Calculated properties

With PET-MAD-S 1.6 (machine-learned potential), we obtain for ScTiN2 in Pmmn a V/N of 10.4 Å³ per atom. With WC, we obtain for zinc-blende aluminum arsenide in F-43m ((001) plane strained biaxially by -1%) a V/N of 22.7 Å³ per atom. As measured, unstrained AlAs (F-43m) has a volume of 22.67 Å³/atom (diffraction). With HSE06, we obtain for tetragonal BaO2 in I4/mmm a calculated direct gap Eg,dir of 3.754 eV. With HSE06, we obtain for SnSiO4 in Pmn21 (Pm site ordering, fraction of unlike pairs = 33%) (remark: doubtful: it includes the strain energy of another functional's geometry) a configurational energy (Pmn21 ordering taken as zero) of -0.014 meV per atom. With GGA-PBEsol, we obtain for CoNi2Ge6 in I4/mmm ((001) in-plane biaxial strain of +1%, no out-of-plane cell relaxation) a N(E) within ~0.2 eV of EF of 0.403 states/eV per atom, an elastic strain energy of 2.489 meV per atom and an avg. in-plane stress (+ = tension) of 2.479 GPa. Calculations on PdSi in Cmmm (on the lattice of TiSi) with GGA-PBE yield a N(E) within ~0.2 eV of EF of 0.454 states/eV per atom. Calculations on Y5Al2N7 in R-3m with GGA-PBE yield a D_calc of 5.455 g/cm³, a mean NN distance of 2.338 Å, a lattice parameter a of 3.332 Å, a c lattice constant of 56.68 Å and a ⟨d⟩ from the Y site to its 6 NNs of 2.402 Å. With HSE06, we obtain for an atomically thin sheet of W2S3Se (+1.5% in-plane biaxial strain) a calculated direct gap Eg,dir of 2.233 eV.